First-principles data

InTa$_3$ in No. 123, ε$_{biax}$ = -2.4% in the (100) plane by HSE => computed bandgap 0.00 eV
Cd2Mg3ZnTe6 in P1 by LDA => harmonic mean of the directional hole effective masses 0.253 m_0
Pb$_3$CdS$_3$Se in No. 47 by HSE => heat of formation -0.56 eV per atom
Li$_2$ScSb in No. 123, in the ScAg$_2$Sb lattice by rev-vdW-DF2 => average DOS within approximately ±0.2 eV of the Fermi level 0.331 states/eV per atom, mean Fermi speed 3.914 10⁵ m/s
Bi$_2$BeCs$_4$ in No. 166 by PET-OMat-S+D3(BJ) (machine-learned potential) => softest optical mode frequency at q = 0 (negative if unstable) 22.36 cm^-1
Ti$_2$VSe$_4$Te$_2$ in No. 12 by rVV10 => average DOS within approximately ±0.2 eV of the Fermi level 0.553 states/eV per atom, spin polarization ratio near the Fermi energy 60.30 %, G$_{VRH}$ 19.30 GPa, Young's modulus (Voigt–Reuss–Hill average) 49.14 GPa, largest atomic spin magnetic moment 1.307 μ_B, Voigt-Reuss-Hill Poisson ratio ν$_{VRH}$ 0.273
TiZrSe$_2$Te$_2$ in No. 156, ε_[11$\bar{2}$0] = +0.5%, uniaxial by r²SCAN+D3(BJ) => volume 26.6 Å3/atom
Cu$_3$CrTe$_2$Se$_2$ in No. 35 by MACE-MPA-0 (machine-learned potential) => volume 25.0 Å3/atom
Ag2CdGeSeTe3 in Cm by GGA-PBEsol => softest optical mode frequency at q = 0 (negative if unstable) 26.89 cm^-1
TaNbRuN3 in Amm2 by GGA-PBEsol => average DOS within approximately ±0.2 eV of the Fermi level 0.354 states/eV per atom, direction-averaged Drude plasma frequency 3.321 eV, orientationally averaged ρλ figure of merit 17.00 10⁻¹⁶ Ω m²
AlScLa$_2$O$_6$ in No. 148 by HSE => computed bandgap 6.05 eV
Sn2GeSi in P-4m2, -1.5% biaxial strain in the (001) plane by HSE => computed bandgap 0.58 eV
CoBiTe in Pmn21 by PET-OMat-S (machine-learned potential) => volume 22.6 Å3/atom
InAlCa in No. 139 by GGA-PBEsol => average DOS within approximately ±0.2 eV of the Fermi level 0.510 states/eV per atom, G$_{VRH}$ 26.36 GPa, Young's modulus (Voigt–Reuss–Hill average) 66.11 GPa, c$_{11}$ 75.54 GPa, c$_{12}$ 28.42 GPa, c$_{13}$ 27.59 GPa
CTe2 in Ibam by optB88-vdW => volume 33.8 Å3/atom
cubic boron arsenide in No. 216, at 3 GPa by HLE16 => average electronic part of the relative permittivity 9.040, static refractive index n(0) averaged over directions 3.007, optical birefringence (extraordinary minus ordinary) 0.000 [measured: BAs (F-43m) at ambient pressure: refractive index = 3.29 (at 657 nm, Fabry-Perot interference)]